Computed values

Ca<sub>2</sub>Ni<sub>4</sub>Cu<sub>2</sub>P<sub>5</sub> [#139] / GGA-PBE / largest spin moment on one atom 0.000 μB
ilmenite-type MnGeO<sub>3</sub> [#148], -2.4% [0001] uniaxial strain / revTPSS / largest spin moment on one atom 0.979 μB; vs observed: unstrained MnGeO3 (R-3): ordered moment 4.6 μB (for Mn, 4.2 K, time-of-flight neutron powder diffraction)
MgCoTi2O6 [No. 146], fixed MgMnTi2O6 cell / PBE+U / largest spin moment on one atom 2.672 μB
Nb3VO8 [Cmmm] / HSE / largest spin moment on one atom 2.358 μB
AgMnVF<sub>6</sub> [#5] / PBE+U / largest spin moment on one atom 4.680 μB
Bi2FeAlO6 [R-3], +2% biaxial strain in the (0001) plane, other dimensions held / r²SCAN / largest spin moment on one atom 4.114 μB
Cs<sub>4</sub>Fe<sub>2</sub>S<sub>5</sub> [#8] / r²SCAN (remark: not the ground state) / largest spin moment on one atom 3.345 μB
HMnO2 [Pnma], started as Pmc21 / PBE+U (remark: not the ground state) / largest spin moment on one atom 3.845 μB
MnBiS<sub>2</sub>Cl [#12] / PBE+U / largest spin moment on one atom 4.550 μB
LiCrCO<sub>4</sub> [#62] / PBE+U / largest spin moment on one atom 2.990 μB
K2MoCl6 [Fm-3m] / GGA-PBEsol (remark: doubtful) / largest spin moment on one atom 1.560 μB
Mn<sub>4</sub>Hg<sub>3</sub>Pd [#229] / AM05 / largest spin moment on one atom 3.546 μB
B2 MnZn / GGA-PBE (remark: not the ground state) / largest spin moment on one atom 2.955 μB / Drude plasma energy (mean over directions) 4.097 eV / resistivity times mean free path, ρλ (mean over directions) 13.93 10⁻¹⁶ Ω m²; vs observed: Mn0.50Zn0.50 (alloy, β1, CsCl type, Pm-3m): ordered moment 3.4 μB (for Mn, canted, total Mn moment, neutron diffraction)
VO2 [I41/amd] / HSE / largest spin moment on one atom 1.027 μB
PbVOF4 [Fdd2] / PBE+U / largest spin moment on one atom 1.050 μB
In<sub>2</sub>FeF<sub>4</sub> [#139] / HSE / largest spin moment on one atom 3.521 μB
CaVSi<sub>2</sub> [#62] / GGA-PBE / largest spin moment on one atom 0.000 μB
CoRh [P-6m2], on the lattice of CoFe / GGA-PBE (remark: doubtful) / largest spin moment on one atom 1.146 μB
CoI<sub>2</sub>, sheet / rSCAN / largest spin moment on one atom 2.442 μB
Pb<sub>2</sub>LaIrO<sub>6</sub> [#148] / HSEsol / largest spin moment on one atom 1.130 μB
LaFe<sub>3</sub>B<sub>4</sub>O<sub>12</sub> [#155], +0.75% biaxial strain parallel to (0001) / PBEsol+U (remark: not the ground state) / largest spin moment on one atom 4.255 μB
triclinic NiV<sub>2</sub>O<sub>6</sub>, +2% [001] uniaxial strain / GGA-PBEsol / largest spin moment on one atom 1.383 μB / energy relative to the unstrained cell 1.913 meV/atom / uniaxial stress, positive in tension 2.913 GPa
LiFeAs2O7 [C2], on the lattice of LiAlAs2O7 / GGA-PBE / largest spin moment on one atom 4.006 μB; vs observed: unstrained LiFeAs2O7 (C2): ordered moment 4.28 μB (for Fe, incommensurate spiral structure, neutron powder diffraction)
SbMnO<sub>3</sub> [#107] / vdW-DF-cx / largest spin moment on one atom 3.239 μB
MnC2O6 [P21/c], +2.4% biaxial strain in the (001) plane / r²SCAN+D3(BJ) / largest spin moment on one atom 3.001 μB / energy relative to the unstrained cell 0.365 meV/atom / mean in-plane stress, positive in tension 0.376 GPa
CrCl<sub>3</sub>, sheet, biaxially strained in plane by +3% / PBEsol+U / largest spin moment on one atom 2.876 μB
K<sub>3</sub>Na<sub>3</sub>CoO<sub>4</sub> [#186] / r²SCAN / largest spin moment on one atom 2.550 μB
spinel CdCr<sub>2</sub>S<sub>4</sub> / LDA (VWN) / largest spin moment on one atom 2.818 μB; vs observed: ordered moment 3 μB (normal cubic spinel, single crystal, for Cr, 2 K, SQUID magnetometry)
Y<sub>2</sub>FeAlO<sub>6</sub> [#225], keeping the La<sub>2</sub>FeAlO<sub>6</sub> lattice / GGA-PBE / largest spin moment on one atom 4.006 μB
TbO<sub>2</sub> [#225], keeping the PrO<sub>2</sub> lattice / GGA-PBE / largest spin moment on one atom 6.022 μB
RbCoZrF<sub>7</sub> [#63] / r²SCAN / largest spin moment on one atom 2.770 μB
MgNiO<sub>2</sub> [#166] / DFT-LDA / largest spin moment on one atom 1.529 μB